{"compound": "Ruddlesden–Popper LiLaTiO4", "method": "r²SCAN", "remark": "without LO-TO splitting", "maximum zone-center phonon frequency (no LO-TO splitting) [cm⁻¹]": 856}
{"compound": "tetragonal strontium zirconium oxide", "space_group": "#99", "method": "r²SCAN", "remark": "without LO-TO splitting", "maximum zone-center phonon frequency (no LO-TO splitting) [cm⁻¹]": 564}
{"compound": "orthorhombic barium tungsten oxide Ba2WO5", "space_group": "#62", "method": "r²SCAN", "remark": "without LO-TO splitting", "maximum zone-center phonon frequency (no LO-TO splitting) [cm⁻¹]": 842}
{"compound": "NaBO2", "space_group": "P21/c", "method": "r²SCAN", "remark": "without LO-TO splitting", "maximum zone-center phonon frequency (no LO-TO splitting) [cm⁻¹]": 1465}
{"compound": "Na7TaAs4", "space_group": "Pmn21", "method": "r²SCAN+rVV10", "remark": "without LO-TO splitting", "maximum zone-center phonon frequency (no LO-TO splitting) [cm⁻¹]": 258}
{"compound": "LiICl4", "space_group": "P4/n", "method": "r²SCAN+D4", "remark": "without LO-TO splitting", "maximum zone-center phonon frequency (no LO-TO splitting) [cm⁻¹]": 366}
{"compound": "K2TiF6", "space_group": "P-3m1", "method": "r²SCAN", "remark": "without LO-TO splitting", "maximum zone-center phonon frequency (no LO-TO splitting) [cm⁻¹]": 605, "measured": "highest zone-centre phonon = 614 cm⁻¹ (trigonal, powder, Raman and INS)"}
{"compound": "rhombohedral chromium carbodiimide", "space_group": "#167", "method": "PBEsol+U", "remark": "without LO-TO splitting", "maximum zone-center phonon frequency (no LO-TO splitting) [cm⁻¹]": 2164}
{"compound": "tetragonal Pb2OF2", "space_group": "#137", "method": "r²SCAN", "remark": "without LO-TO splitting", "maximum zone-center phonon frequency (no LO-TO splitting) [cm⁻¹]": 482}
{"compound": "monoclinic TaO2(ClO2)", "space_group": "#6", "method": "r²SCAN+rVV10", "remark": "without LO-TO splitting", "maximum zone-center phonon frequency (no LO-TO splitting) [cm⁻¹]": 942}
{"compound": "double perovskite cesium silver indium bromide", "space_group": "#225", "method": "r²SCAN+rVV10", "remark": "without LO-TO splitting", "maximum zone-center phonon frequency (no LO-TO splitting) [cm⁻¹]": 183}
{"compound": "tetragonal dilithium tetrachlorozincate", "space_group": "#121", "method": "r²SCAN", "remark": "without LO-TO splitting", "maximum zone-center phonon frequency (no LO-TO splitting) [cm⁻¹]": 351, "measured": "Li2ZnCl4 (Fd-3m): highest zone-centre phonon = 291 cm⁻¹ (powder, FT-Raman spectroscopy)"}
{"compound": "Ca4Ga3Al3O12Te", "space_group": "P-43n", "method": "r²SCAN", "remark": "without LO-TO splitting", "maximum zone-center phonon frequency (no LO-TO splitting) [cm⁻¹]": 888}
{"compound": "rhombohedral calcium nickel oxide CaNiO3", "space_group": "#148", "method": "r²SCAN", "remark": "without LO-TO splitting", "maximum zone-center phonon frequency (no LO-TO splitting) [cm⁻¹]": 682}
{"compound": "cubic rubidium sodium bromide RbNaBr2", "space_group": "#227", "method": "r²SCAN+rVV10", "remark": "without LO-TO splitting", "maximum zone-center phonon frequency (no LO-TO splitting) [cm⁻¹]": 157}
{"compound": "monoclinic cesium lead fluoride Cs4Pb3F10", "space_group": "#7", "method": "r²SCAN", "remark": "without LO-TO splitting", "maximum zone-center phonon frequency (no LO-TO splitting) [cm⁻¹]": 406}